| compound | space group | case | theory | remark | result | observed |
|---|---|---|---|---|---|---|
| barium tetragermanate (BaGe4O9) | P321 | biaxially strained by -0.8% in the (11-20) plane | rigid-ion Morse (force field) | - | atomic volume 13.9 Å^3/atom | unstrained BaGe4O9 (P3): volume = 13.17 Å³/atom (diffraction) |
| Al2Pt3Cu3Ni2 | Pm | - | r2SCAN | doubtful: the result may have an error that comes from the set-up or the analysis | mean distance between the Pt site and its first-shell neighbors 2.714 Å | - |